Computed values

With BEEF-vdW, we obtain for Ta2AgCu5 [P4/mmm] a volume of 14.3 Å³/atom.
With DFT-HSE06, we obtain for Sc4IrAg3 [P4/mmm] a volume of 19.2 Å³/atom.
Calculations on Ca2La4Pd3Pt3 [I4/mmm] with DFT-r2SCAN yield a volume of 23.5 Å³/atom.
With DFT-HSE06, we obtain for NbMo2Ir [Ama2] a volume of 15.7 Å³/atom.
Calculations on LaHf3 [P-6m2] with vdW-DF2 yield a volume of 26.7 Å³/atom.
With r2SCAN+rVV10, we obtain for Ca2Sb2O7 [P-1] a volume of 14.7 Å³/atom. In the lab, Ca2Sb2O7 (Fd-3m) shows a volume of 12.27 Å³/atom (diffraction).
With DFT-HSE06, we obtain for Cs3K3TeS2Se3 [R3] a volume of 40.9 Å³/atom.
Calculations on Pt2AgSn [Fm-3m] with SCAN yield a volume of 16.6 Å³/atom.
Calculations on PdNiSi2 [Cm] with DFT-r2SCAN yield a volume of 12.9 Å³/atom.
With PET-OMat-S+D3(BJ) (machine-learned potential), we obtain for ordered Mg0.4Cd0.6Te [R3m] a volume of 34.0 Å³/atom.
With PET-MAD-S 1.6 (machine-learned potential), we obtain for ordered Sn0.25Ge0.75 [P-4m2] a volume of 26.0 Å³/atom.
Calculations on C15 ZrCo2 [Fd-3m] with DFT-r2SCAN yield a volume of 13.3 Å³/atom. Experiment gives it a volume of 13.89 Å³/atom (diffraction).
Calculations on TeAsCl [P63mc] with HSE06+D3 yield a volume of 26.8 Å³/atom.
With DFT-PBEsol, we obtain for YZrZn6 [P-6m2] a volume of 16.6 Å³/atom.
Calculations on CaYAuAg [F-43m] with OFR2 yield a volume of 22.7 Å³/atom.
Calculations on BeMgZn2S4 [P-42m] with MS1 yield a volume of 19.1 Å³/atom.